| Crystal | Space group | Case | Theory | Result | observed |
|---|---|---|---|---|---|
| demicheleite-(I) (BiSI) | - | -3% uniaxial deformation along [100] | r2SCAN+D3(BJ) | lattice constant a 8.346 Å; lattice constant b 4.184 Å; lattice constant c 10.53 Å; density 6.649 g/cm³; mean distance to the nearest neighbour 2.804 Å; shortest distance from S to its first shell of neighbours 2.596 Å | BiSI (Pnma): a = 8.513, b = 4.176, c = 10.262 Å (powder X-ray diffraction, on the paper's own axes); unstrained BiSI (paraelectric phase I, Pnma): density = 6.6 g/cm³ |
| tetragonal Sr2TiSnO6 | I4/m | +1% isotropic strain within the (001) plane | DFT-PBEsol | energy relative to the unstrained cell 2.035 meV/atom; mean in-plane stress, positive in tension 2.837 GPa | - |
| hexagonal InGaSe2 | P63mc | - | PBE+D3(BJ) | volume 26.9 Å³ per atom | - |
| TiPtSe2Te2 | P3m1 | -0.75% biaxial strain in the (0001) plane | PBE+D3(BJ) | lattice constant a 3.752 Å; lattice constant c 22.38 Å; density 7.983 g/cm³; mean distance to the nearest neighbour 2.608 Å; shortest distance from Ti to its first shell of neighbours 2.562 Å; longest distance from Ti to its first shell of neighbours 2.794 Å | - |